{"compound": "In3Ga2P2Sb3", "space_group": "R3m", "system": "+0.5% uniaxial strain along [0001]", "method": "HSE06 hybrid DFT", "theoretical E_gap [eV]": 0.00}
{"compound": "NbFe4Pd", "space_group": "F-43m", "method": "vdW-DF-cx", "magnetic moment [μ_B/atom]": 1.23}
{"compound": "BaMn2PAs", "space_group": "I4mm", "method": "DFT (PBEsol)", "D(E) averaged from about 0.2 eV below to about 0.2 eV above E_F [states/eV per atom]": 0.629, "electron spin polarization in an energy window around E_F [%]": -26.36, "arithmetic mean of the Voigt and Reuss shear moduli [GPa]": 48.41, "Hill-averaged Young's modulus [GPa]": 122.7, "second-order elastic constant C11 [GPa]": 141.3, "second-order elastic constant C12 [GPa]": 69.51}
{"compound": "CsCdCl3 (cesium cadmium chloride)", "space_group": "P6_3/mmc", "system": "on the lattice of FrCdCl3", "experimental value": "CsCdCl3 (hexagonal perovskite, P63/mmc): optical gap = 5.13 eV (nanostructure, diffuse reflectance UV-vis)", "method": "DD-r²SCANH", "theoretical E_gap [eV]": 7.06}